How well do first-principles methods describe KBiO2 (C2/c)?

Volume. Measurements give 18.92 Å³/atom (diffraction). Calculations give 18.59 Å³/atom with HSEsol, 18.42 Å³/atom with r²SCAN+rVV10, 18.92 Å³/atom with rev-vdW-DF2, 18.69 Å³/atom with PET-OMAD-S (machine-learned potential), 19.72 Å³/atom with HSE06, 20.34 Å³/atom with PBE, 19.11 Å³/atom with r2SCAN, 19.14 Å³/atom with PET-MAD-S 1.6 (machine-learned potential), 18.55 Å³/atom with PET-MAD-S 1.6+D3(BJ) (machine-learned potential), 20.43 Å³/atom with MACE-MPA-0 (machine-learned potential), 18.49 Å³/atom with r²SCAN+D3(BJ), 20.78 Å³/atom with BEEF-vdW and 18.76 Å³/atom with PBEsol.